We ran LAK on Na2InGaS4 in Amm2 and found that its volume per atom is 25.0 Å³ per atom.

We ran SevenNet-l3i5 (machine-learned potential) on Ni3Si4 in C2/m (-1.2% biaxial strain in the (010) plane) and found that its volume per atom is 12.5 Å³ per atom.

When FePt2Zn in P4/mmm is calculated with N12, the volume per atom is 13.8 Å³ per atom.

When CuPtW6 in P4/mmm is calculated with MACE-MPA-0 (machine-learned potential), the volume per atom is 15.3 Å³ per atom.

When ClCs2I3Zn in Immm is calculated with DFT-PBEsol, the volume per atom is 39.1 Å³ per atom.

We ran DFT-PBEsol on Cd3Hg2Se4Te in R3m and found that its volume per atom is 29.5 Å³ per atom.

We ran MACE-MPA-0 (machine-learned potential) on Hg2Mn2SeTe3 in Cm and found that its volume per atom is 33.5 Å³ per atom.

When cubic K2SnCl6 in Fm-3m is calculated with MACE-MPA-0 (machine-learned potential), the volume per atom is 29.5 Å³ per atom. In experiments on it, the volume is 27.45 Å³/atom (diffraction).

When INiO6Rb in P312 (at 6 GPa) is calculated with PBEsol+U, the volume per atom is 13.9 Å³ per atom.

When HfIrSn in F-43m is calculated with DFT-r2SCAN, the volume per atom is 21.1 Å³ per atom.

When CaInSb in P6_3/mmc (at 2 GPa) is calculated with DFT-HSE06, the volume per atom is 27.9 Å³ per atom.

We ran PET-MAD-S 1.6 (machine-learned potential) on Pd5Pt4 in I4/mmm (at 6 GPa) and found that its volume per atom is 14.9 Å³ per atom.

We ran PET-OMAD-S (machine-learned potential) on orthorhombic indium tungstate (+3% biaxial strain in the (001) plane) and found that its volume per atom is 19.6 Å³ per atom. In experiments on unstrained In2W3O12 (Pbcn), the volume is 18.38 Å³/atom (diffraction).

We ran SevenNet-l3i5 (machine-learned potential) on TiNi5 in Cmmm and found that its volume per atom is 11.4 Å³ per atom.

We ran DFT-PBEsol on TiCo3Pt5 in Imm2 and found that its volume per atom is 13.5 Å³ per atom.

We ran r²SCAN+D3(BJ) on AlGaSe2Te in R3m and found that its volume per atom is 24.9 Å³ per atom.